DFT results

Crystal, Space group, Case, Theory, Remark, Result, observed
GaAs, -, -, PBEsol, -, conduction-band effective mass 0.03 m_e, electron mass 0.067 m_e (bulk)
BeCdZnTe3, P3m1, -, PBE, without LO-TO splitting, top zone-centre optical mode 455 cm⁻¹, -
δ-WC, -, +1% isotropic strain within the (0001) plane, PBEsol, -, mean atomic volume 10 Å³/atom, unstrained WC (P-6m2): volume 10.32 Å³/atom (diffraction)
AgCu₂Al, P6̄m2, -, PBEsol, -, "in-plane ρ0 × λ (⊥ c) 7.716 10⁻¹⁶ Ω m²; bulk resistivity × MFP, c direction 9.114 10⁻¹⁶ Ω m²", -
cubic SrF₂, -, -, r2SCAN+rVV10, -, Hill-averaged shear modulus GH 35.65 GPa; E_VRH 92.83 GPa; second-order elastic constant C11 130.6 GPa; second-order elastic constant C12 51.89 GPa; second-order elastic constant C44 33.39 GPa, "shear modulus 35 GPa (cubic, polycrystal, 293 K), Young's modulus 88 GPa (298 K), C11 123.5 GPa (fluorite, single crystal, 300 K, ultrasonic), C12 43.05 GPa (fluorite, single crystal, 300 K, ultrasonic), C44 31.7 GPa (cubic, single crystal, 298 K)"
TaTiMo, I4mm, -, PBEsol, -, lowest zone-center optical phonon frequency (negative if imaginary) 138.2 cm⁻¹, -
α-AlF₃, R3̄c, -, revTPSS, -, theoretical Eg 8.2 eV, band gap 11.0 eV (approximate value)
AlBN₂, P3m1, "-2.25% uniaxial deformation along [11̄00], cell otherwise fixed", PET-OMat-S (machine-learned potential), -, strain energy per atom 5.705 meV atom⁻¹; uniaxial stress σ (positive in tension) -10.00 GPa, -
ZnO, F-43m, -, PET-MAD-S 1.6+D3(BJ) (machine-learned potential), -, mean atomic volume 12 Å³/atom, "ZnO (P63mc): volume 11.90 Å³/atom (298 K, diffraction)"
perovskite Ti₃AlC, -, -1.5% isotropic strain within the (001) plane, PBEsol, -, density of states within about 0.2 eV of the Fermi energy 0.576 states/eV per atom; directionally averaged bare plasma frequency 3.162 eV; unscreened plasma energy in the basal plane 3.065 eV; Drude plasma frequency for light polarized along c 3.348 eV; ⟨ρλ⟩ (orientational average) 15.70 10⁻¹⁶ Ω m²; in-plane ρ0 × λ (⊥ c) 16.60 10⁻¹⁶ Ω m², -
InAuPdGe, P3m1, -, PBEsol, -, density of states within about 0.2 eV of the Fermi energy 0.404 states/eV per atom; average vF 8.347 10⁵ m/s; Hill-averaged shear modulus GH 12.92 GPa; E_VRH 37.27 GPa; second-order elastic constant C11 110.0 GPa; second-order elastic constant C12 103.6 GPa, -
α-Li₂O, -, external pressure of 2 GPa, PBEsol, -, theoretical lowest direct bandgap 5.504 eV, -
tetragonal TlInSe₂, I4/mcm, -, PBEsol, -, theoretical lowest direct bandgap 0.400 eV, "smallest direct gap 1.36 eV (TlSe type, single crystal, forbidden direct transition, extrapolated to zero pressure, optical absorption)"
antifluorite Na2Se, Fm-3m, at 2 GPa, PET-OMat-S (machine-learned potential), -, "isotropic average of the lattice thermal conductivity tensor at 300 K 5.639 W/(m K); κl,avg (300 K, no isotope scattering) 5.715 W/(m K)", -
BeZnS2, P3m1, +2% uniaxial strain along [0001], r2SCAN, -, reciprocal of the direction-averaged inverse hole effective mass 0.562 m_e, -
ZnSiN₂, P3m1, -1% isotropic strain within the (0001) plane, PET-OMat-S (machine-learned potential), -, strain energy per atom 2.506 meV atom⁻¹; mean biaxial stress (tension positive) -3.781 GPa, -
TiNbAl₂, I4̄m2, -, PBEsol, -, incompressibility 136 GPa, -
AlSb, -, external pressure of 2 GPa, HSEsol, -, theoretical Eg 1.7 eV, AlSb (F-43m) at ambient pressure: band gap 1.6 eV (300 K)
B20 PtAl, P2₁3, external pressure of 7.5 GPa, PBEsol, -, incompressibility 239 GPa, -
Ga₃P₂As, P3m1, -, vdW-DF2, doubtful: the gap is so narrow that the bands may be crossed or inverted, theoretical Eg 0.0 eV, -
Au, -, -, r2SCAN, -, second-order elastic constant C44 25.95 GPa; directionally averaged bare plasma frequency 9.141 eV; ⟨ρλ⟩ (orientational average) 8.510 10⁻¹⁶ Ω m²; Poisson's ratio (Voigt–Reuss–Hill average) 0.443; polycrystalline P-wave velocity 3.096 km s⁻¹; polycrystalline transverse sound velocity 0.988 km s⁻¹, "C44 42.3 GPa (single crystal, 298 K), plasma energy 9.03 eV, Poisson's ratio 0.42 (fcc), longitudinal speed of sound 3240 m/s (293 K, hard-drawn), transverse speed of sound 1.2 km/s (polycrystal, 295 K)"
2H-SiC, P63mc, -, GW (G0W0@PBEsol), -, theoretical lowest direct bandgap 4.987 eV, "SiC (3C, F-43m): smallest direct gap 6.0 eV (298 K)"
inverse perovskite La₃InN, -, -, r2SCAN, -, total EPC strength λ 0.329; electronic MFP λe (T = 300 K) 6.705 nm, -
BN, F-43m, -, r2SCAN+D3(BJ), -, mean atomic volume 6 Å³/atom, volume 5.91 Å³/atom (diffraction)